First-principles data

compound & space group & method & result & expt. \\
\hline
LuHf$_{2}$TaO$_{8}$ & C2 & DD-r²SCANH with spin-orbit coupling & calculated band gap 6.10 eV & - \\
NbI$_{2}$BrCl & Pmmm & HSE06 & calculated band gap 0.64 eV & - \\
AgTcO$_{4}$ (silver pertechnetate) & I-42m & an optimally tuned hybrid with spin-orbit coupling & calculated band gap 3.26 eV & - \\
GeAsH & P213 & r²SCAN+rVV10 & volume 17.9 Å³ per atom & - \\
V$_{6}$Si$_{2}$B & P-62m & r²SCAN & formation energy -0.56 eV per atom & - \\
Mn2Ni2GeSb & I-42d & r²SCAN & volume 15.8 Å³ per atom & - \\
TaBeAs & Pnma & r²SCAN & volume 13.9 Å³ per atom & - \\
β-cadmium(II) hydroxide & - & r²SCAN & volume 10.0 Å³ per atom & Cd(OH)2 (Cm): volume 9.85 Å³/atom (diffraction) \\